We ran rigid-ion Morse (force field) on ZrSiO4 in P321 and found that its volume is 21.3 Å³/atom. When ZrSiO4 (I41/amd) is measured, the volume is 10.93 Å³/atom (diffraction).